Benchmark for C2H9B3Cl2N4 (P-1)

Volume. Calculations give 10.51 Å³/atom with r²SCAN+rVV10. Measurements give 11.32 Å³/atom (173 K, diffraction).